First-principles data

1. InGa2As3 in Imm2, (010) surface, 12.2 Å film: DFT (PBE) ionization energy 4.93 eV
2. InGaNAs, (11-20) film, about 7 Å thick (on the ordered crystal's own axes): r2SCAN meta-GGA ionization energy 4.66 eV
3. B2 KCl(110) surface in Pm-3m, 10.6 Å thin film: PBE0@PBE ionization energy 6.96 eV; vs lab value: KCl (Fm-3m): ionisation energy = 8.6 eV (slow-electron absorption)
4. indium gallium nitride (In2GaN3) in P3m1, (11-20) slab, 5.1 Å thin film: DFT (PBEsol) ionization energy 5.16 eV
5. Ti2N2O(010) surface in Cmc2_1, 6.0 Å thin film: DFT (PBEsol) ionization energy 4.83 eV
6. ordered Sn0.5Ge0.5(11-20) surface in P6_3mc, 6.5 Å layer with hydrogen surface passivation: r2SCAN meta-GGA ionization energy 5.11 eV
7. ordered In0.5Ga0.5S in R3m, 2D sheet, thickness of 3 layers: HSE06@PBE (remark: doubtful) ionization energy 6.68 eV
8. CuPt-ordered GaP0.5As0.5(11-20) surface, 3.9 Å thin film: DFT-LDA ionization energy 5.46 eV